{"formula": "PaRu", "sg": "Cmcm", "xc": "PBE", "E_form [eV/atom]": -0.6}
{"formula": "CuI doped to 10^19.5 cm⁻³ with lithium and grown at 350 °C with the anion chemical potential a fraction 0.6 of the way from the anion-poor to the anion-rich limit", "xc": "VASP (PBEsol with hybrid band edges)", "decimal logarithm of the hole number density per cubic centimetre": 18.92, "acceptor depth [eV]": 0.150}
{"formula": "threefold vacancy beside Sc in polar HfO2 at Δμ(O) = −2 eV", "xc": "VASP (PBEsol, Makov-Payne)", "thermal ionisation energy of the first trapped electron [eV]": 1.46, "first-electron relaxation energy [eV]": 0.993, "vertical excitation energy of the first trapped electron to the conduction band edge [eV]": 2.45, "U parameter of the defect centre [eV]": 0.416, "binding energy E_bind [eV]": 0.926}
{"formula": "Al2O3: α-Al2O3 with 1 C, 1 N and 1 O added, and 2 Al removed, in charge state −1, structure dc9c19", "xc": "Our DFT code (PBEsol)", "E − E_initial [eV]": -0.68}
{"formula": "⅔ NC + ⅓ P on the C face of 3C-SiC(111)", "xc": "Our DFT code (r2SCAN)", "ionization potential (IP) [eV]": 10.1, "EA [eV]": 8.37}
{"formula": "CaBeF4", "sg": "I41/a", "xc": "r²SCAN", "E_form [eV/atom]": -3.9}
{"formula": "hafnium disilicide", "sg": "Cmmm, #65", "xc": "r²SCAN", "volume per atom [A^3/atom]": 16, "experimental value": "HfSi2 (Cmcm): volume 16.23 Å³/atom (diffraction)"}
{"formula": "Pd2CdPb", "sg": "Fm-3m, #225", "xc": "r²SCAN", "magnetization M [μB per atom]": 0.0}